DFT results

Task: estimate the HSE06 result for SrLaGaO4 (Cmcm).
Answer: theoretical band gap E_g 4.85 eV

Task: estimate the r2SCAN result for ThPtAg (Cmcm).
Answer: atomic volume 22.8 Å^3/atom

Q: What does r2SCAN, from the Fermi surface give for BaSrHfNbO6 (F-43m)?
A: The mean plasma energy ħω_p is 2.85 eV.

Task: estimate the r2SCAN result for NbVSi4 (P2).
Answer: atomic volume 13.6 Å^3/atom

Task: estimate the r2SCAN result for La3MgBi5 (P63/mcm).
Answer: second-largest principal plasma energy ħω_p as a fraction of the largest 0.73, flat-surface absorptance averaged over the solar spectrum 48 %, daylight transmittance at a film thickness of 200 nm 0.00 %, localised surface plasmon Q factor (−ε_1/ε_2) for 555 nm light 0.00, spectral reflectance at 555 nm 50 % and ΔR between polarizations at 555 nm 2 points

Q: What does r2SCAN give for Ti2Mo (I4/mmm)?
A: The formation enthalpy is -0.04 eV atom⁻¹.

Task: estimate the HSE06 result for Cu2HgGeSeS3 (Cm) (temperature: 300).
Answer: maximum directional lattice thermal conductivity κ_lat at T = 300 K (BTE with HSE06 force constants) 2.45 W/m-K, HSE06-BTE average κ_lat at 300 K with no isotope scattering 2.06 W/m-K, four-phonon scattering rate normalized to the total rate for heat-carrying phonons at 300 K (BTE at the HSE06 level) 19.6 %, phonon MFP at 50% of cumulative κ_L at 300 K from the HSE06 Boltzmann transport equation 95.9 nm, phonon thermal conductivity along a at 300 K from the BTE with HSE06 force constants 2.45 W/m-K and b-axis lattice thermal conductivity at 300 K (HSE06, phonon BTE) 2.18 W/m-K

Task: estimate the r2SCAN, from the optical spectrum result for HfWSi (Pnma).
Answer: Drude plasma frequency 3.33 eV

Task: estimate the r2SCAN result for half-Heusler MnPtSn (F-43m).
Answer: G 31 GPa and Young's modulus 86 GPa

Task: estimate the HSE06 result for LaCu3S3 (P-31m).
Answer: formation enthalpy -1.07 eV atom⁻¹

Q: What does r2SCAN give for Mg2Sn3O8 (P63mc)?
A: The density ρ is 5.61 g/cm3, the formation energy with respect to competing phases is 67 meV atom⁻¹ and the atomization energy per atom is 4.91 eV atom⁻¹.

Task: estimate the r2SCAN+rVV10 result for ZnIn2Te4 (P2/m).
Answer: G 15 GPa and Young's modulus 39 GPa

Q: What does HSE06 give for Cu2GaAlTe2S2 (C2)?
A: The theoretical direct band gap is 1.56 eV and the theoretical E_g (with SOC) is 1.43 eV.

Q: What does r2SCAN give for apatite-type Sr5V3O12F(0001)?
A: The ionisation energy is 5.99 eV.

Task: estimate the r2SCAN+rVV10 result for BaZn2O3(010) (Cmc21).
Answer: ionisation energy 4.85 eV

Task: estimate the r2SCAN result for Ti4N (Cmmm).
Answer: degree of current spin polarization (negative when minority-spin dominated) 0.00 %, ħω_p (minimum over directions) 2.21 eV, maximum plasma frequency over all directions 3.45 eV, resistivity scaling figure of merit ρ_0 × λ 19.8 10⁻¹⁶ Ω m², best-axis ρλ product 12.4 10⁻¹⁶ Ω m² and highest ρλ among the transport axes 29.7 10⁻¹⁶ Ω m²

Q: What does r2SCAN give for InAlO2 (R-3m)?
A: The density ρ is 6.16 g/cm3, the formation energy with respect to competing phases is 66 meV atom⁻¹, the atomization energy per atom is 5.31 eV atom⁻¹ and the N(E_F) is 0.00 per eV per atom.

Q: What does r2SCAN+rVV10 give for Bi4O5Cl2 (P21/c)?
A: The highest zone-centre vibrational wavenumber excluding the longitudinal-optical (LO) shift is 799 cm-1.

Task: estimate the r2SCAN result for BiZn2VO6 (P-1).
Answer: density ρ 6.21 g/cm3, formation energy with respect to competing phases 4 meV atom⁻¹ and atomization energy per atom 4.59 eV atom⁻¹

Q: What does r2SCAN give for BaCa2Y6O12 (P-6)?
A: The κ_L along the highest-κ direction at 300 K (r2SCAN, BTE) is 5.52 W/m-K.

Q: What does r2SCAN+D4 give for alpha-Hg2MoO4 (C2/c)?
A: The atomic volume is 16.2 Å^3/atom.

Q: What does r2SCAN+rVV10 give for Hf3Zn5 (Cmcm)?
A: The ħω_p,a is 3.65 eV, the plasma energy along the b direction is 3.26 eV, the Drude plasma frequency for E ∥ c is 3.34 eV and the maximum plasma frequency over all directions is 3.65 eV.

Q: What does r2SCAN give for Ru2B3 (P63/mmc)?
A: The phonon-limited resistivity along the most conductive direction at 300 K is 4.34 uOhm cm.

Q: What does HSE06 give for InGa3N4 (Pmn21)?
A: The theoretical band gap E_g is 2.38 eV.
Experimentally, In0.25Ga0.75N (alloy, wurtzite, P63mc) has a band gap of 2.71 eV (film, spectroscopic ellipsometry).

Q: What does r2SCAN give for Ho3Ni2Sn3 (Cmcm)?
A: The atomic volume is 21.6 Å^3/atom.

Task: estimate the Meep, on r2SCAN+rVV10 result for Li4Hg3Pb (P4/mmm).
Answer: extinction ratio of the wire grid at 365 nm 18.2 dB and TM transmittance of the wire-grid polarizer at 365 nm 73 %

Task: estimate the r2SCAN with the coupling to phonons result for TiCu4Ag (F-43m).
Answer: electronic specific heat coefficient γ calculated with r2SCAN 21.07 mJ/(mol K²)

Q: What does G0W0 from r2SCAN give for Bi2InO4F (C2/m)?
A: The G0W0 onset of fast impact ionisation for electrons is 8.03 eV, the theoretical G0W0 band gap used for the impact ionization rates is 3.77 eV, the G0W0 onset energy for rapid impact ionization by hot holes is 8.7 eV and the G0W0 electron lifetime at 15 eV above the CBM is 1.08 fs.

Task: estimate the r2SCAN with the coupling to phonons result for BaNb5O8 (P4/m).
Answer: electronic heat capacity coefficient calculated with r2SCAN, after any correction for spin-orbit interaction 5.97 mJ/(mol K²)

Task: estimate the r2SCAN+rVV10 result for Li2MgH4 (Cmmm).
Answer: density ρ 1.00 g/cm3, formation energy with respect to competing phases 41 meV atom⁻¹ and atomization energy per atom 2.41 eV atom⁻¹

Q: What does r2SCAN+rVV10 give for La2Te (I4/mmm)?
A: The formation enthalpy is -1.24 eV atom⁻¹.

Task: estimate the r2SCAN result for Ag2CuAsS4 (Pmn21).
Answer: magnetic moment per atom 0.00 μB per atom